DFT results

In experiments on V5Ge3 (P63/mcm), the volume is 14.23 Å³/atom (diffraction).
Task: estimate the PBE0 result for V5Ge3 [I4/mcm, No. 140].
Answer: V/N 14.2 Å³/atom

In experiments on NiSO4 (Cmcm), the volume is 10.68 Å³/atom (diffraction).
Task: estimate the DFT (PBEsol) result for nickel sulphate [Cmcm, No. 63].
Answer: V/N 10.5 Å³/atom

Task: estimate the DFT-LDA result for half-Heusler TiCoSb [F-43m].
Answer: V/N 16.0 Å³/atom

In the lab, Be2B (Fm-3m) shows a volume of 8.49 Å³/atom (diffraction).
Q: What does revPBE give for antifluorite diberyllium boride?
A: The V/N is 8.1 Å³/atom.

Task: estimate the r2SCAN0 result for Lu5In3 [P6_3/mcm, No. 193].
Answer: V/N 27.1 Å³/atom

Task: estimate the rVV10 result for Na2Ti2As2O [I4/mmm, No. 139].
Answer: V/N 18.2 Å³/atom

Q: What does DFT-LDA give for Ni3Sn-type lanthanum trialuminide?
A: The V/N is 21.2 Å³/atom.

When LaC2 (I4/mmm) is measured, the volume is 16.95 Å³/atom (diffraction).
Q: What does DFT (PBE) give for tetragonal lanthanum carbide?
A: The V/N is 17.1 Å³/atom.

Q: What does r2SCAN+rVV10 give for D03-ordered triiron aluminide?
A: The V/N is 12.0 Å³/atom.

Experimentally, CsSnCl3 (Pm-3m) has a volume of 33.35 Å³/atom (diffraction).
Q: What does r2SCANh give for cubic perovskite cesium trichlorostannate?
A: The V/N is 34.5 Å³/atom.

As measured, WSi2 (I4/mmm) has a volume of 13.48 Å³/atom (diffraction).
Task: estimate the LAK result for tetragonal WSi2 [I4/mmm].
Answer: V/N 13.6 Å³/atom

Task: estimate the r2SCAN+D4 result for 1T-chromium ditelluride.
Answer: V/N 26.1 Å³/atom